PET-OMat-S (machine-learned potential) predicts that Al5PtNbTi in Pmm2, #25 has a cell volume per atom of 15.9 Å^3/atom.
vdW-DF-C09 predicts that MoFe3Si2 in P4/mmm (+0.8% uniaxial strain along [001]) has a cell volume per atom of 11.1 Å^3/atom.
PET-OMAD-S (machine-learned potential) gives KHS in P21/m a cell volume per atom of 22.3 Å^3/atom.
PBEsol predicts that Zn2HgMg2S5 in R3m, #160 has a lowest ω_opt(Γ) (< 0 if imaginary) of 24.66 cm⁻¹.
r2SCAN+D3(BJ) gives Al2TeSBr2 in P-1, #2 an E_form of -1.16 eV atom⁻¹.
SevenNet-l3i5 (machine-learned potential) predicts that Co3Mn in R-3m, #166 has a polycrystalline shear modulus in the Voigt-Reuss-Hill approximation of 105.8 GPa, a VRH-averaged elastic modulus E of 289.7 GPa, an elastic constant C11 of 596.6 GPa, an elastic constant C12 of 356.9 GPa, an elastic constant C13 of 204.1 GPa and an elastic constant C33 of 615.0 GPa.
PET-MAD-S 1.6 (machine-learned potential) gives V2Ti2C3N in Cmmm, #65 an E_form of -1.00 eV atom⁻¹.
HISS predicts that InGeS3 in C2/m, #12 (under biaxial strain of -2% in the (001) plane) has a calculated electronic band gap of 2.14 eV.
HSE06 predicts that r-boron monosulfide has a calculated electronic band gap of 2.97 eV. In experiments on it, the optical gap is 3.1 eV (rhombohedral (r-BS), powder, absorption onset at 400 nm, p-type, UV-vis absorption).
PBEsol gives AgCs3O in P63/mmc, #194 a polycrystalline shear modulus in the Voigt-Reuss-Hill approximation of 3.89 GPa, a VRH-averaged elastic modulus E of 10.00 GPa, an elastic constant C11 of 14.74 GPa, an elastic constant C12 of 4.24 GPa, an elastic constant C13 of 1.66 GPa and an elastic constant C33 of 26.25 GPa.
PBEsol predicts that lithium metaaluminate (LiAlO2) in R-3m, #166 (fixed LiRhO2 cell) has an avg. NN distance r_NN of 2.061 Å and a ⟨d⟩ from the Al site to its 6 NNs of 2.010 Å.
MACE-MPA-0 (machine-learned potential) gives SnSr2Se3 in P-3m1, #164 a B_0 of 42 GPa.
B3LYP+SOC gives chalcopyrite CdSiAs2 in I-42d (+4.5% shear strain between [110] and [001]) a calculated electronic band gap of 1.14 eV. In the lab, unstrained CdSiAs2 (chalcopyrite, I-42d) shows a band gap of 1.55 eV (298 K, direct).
PBEsol gives ZnCdMg2S4 in P-4m2, #115 a cell volume per atom of 22.2 Å^3/atom.
optB88-vdW gives Al2Os2YB in P4/mmm, #123 a lowest ω_opt(Γ) (< 0 if imaginary) of 57.27 cm⁻¹.
PET-OMAD-S (machine-learned potential) gives TiNb2Mo3 in P4/mmm (remark: without LO-TO splitting) a highest phonon wavenumber at q = 0 (without LO–TO splitting) of 271 cm⁻¹.
r2SCAN gives Bi3Ru2Co4Mn3 in Imm2, #44 a density of states within about 0.4 eV of the Fermi energy of 0.411 states/eV per atom, a spin polarisation of the electronic states near the Fermi level of 46.98 %, a highest zone-center phonon frequency of the computed cell of 220.1 cm⁻¹, a largest atomic spin magnetic moment of 3.784 μB and an excess enthalpy over a mechanical mixture of Fm-3m MnRu2Bi and Fm-3m MnCo2Bi of 19.25 meV/atom.
optB88-vdW predicts that Al2Co5La in I4/mmm, #139 has a density of states within about 0.2 eV of the Fermi energy of 1.045 states/eV per atom, a spin polarisation of the electronic states near the Fermi level of -44.87 % and a largest atomic spin magnetic moment of 1.181 μB.
rMS-RPBEl gives ZnPd3 in P-6m2, #187 an E_form of -0.24 eV atom⁻¹.
HSE12 predicts that CuCrSe2 in R3m (at 15 GPa) has a cell volume per atom of 16.8 Å^3/atom. As measured, CuCrSe2 (R3m) at ambient pressure has a volume of 18.89 Å³/atom (diffraction).
r2SCAN predicts that lithium indium ditelluride (LiInTe2) in P3m1, #156 has a CBM effective mass of 0.36 m0.
r2SCAN gives CsAcSSe in R3m a CBM effective mass of 0.59 m0.
r2SCAN+D3(BJ)-ATM+SOC predicts that Sc2HgSeTe3 in P1, #1 has a cell volume per atom of 34.3 Å^3/atom.
PBEsol predicts that TaIn2KSe4 in I-42m, #121 has a B_0 of 21 GPa.